formula; space group; system; experiment; functional; ionisation energy [eV]
B₃₆CSc₂Si₉ (110); Cm; outermost layer B, subsurface Sc, from the bulk band edges; -; hybrid DFT (HSE06); 5.14
strontium calcium tin oxide (SrCaSn₂O₆); Pmn2₁; (100) surface, outermost layer SrCaO₂, subsurface 2 O, from the bulk band edges; -; DFT (r2SCAN); 4.73
SrTiO₃ (strontium titanate); P4mm; (100) surface, outermost layer SrO, subsurface TiO₂, from the bulk band edges; SrTiO3 (cubic perovskite, Pm-3m): ionisation energy 7.5 eV ((001) face, photoelectron spectroscopy); DFT (r2SCAN); 3.67
VS (vanadium monosulfide); P6₃/mmc; (101̄2) surface, outermost layer S, subsurface 2 V, from the bulk band edges; -; hybrid DFT (HSE06); 4.93
CdN₂Si (110); I4̄2d; outermost layer N, subsurface CdSi, from the bulk band edges; -; hybrid DFT (HSE06); 6.42
LaO₆ScTe (101̄2); P3̄1c; outermost layer O, subsurface 2 O, from the bulk band edges; -; DFT (r2SCAN); 7.32
Gd2ZnO4; C2/m; (311) surface, ending in half a plane of Gd2ZnO over half a plane of O, half a plane of O, half a plane of Gd2ZnO and Gd2ZnO, from the bulk band edges; -; DFT (r2SCAN); 5.25
orthorhombic lead zirconate (011); -; outermost layer O, subsurface O and O, from the bulk band edges; -; DFT (r2SCAN); 6.16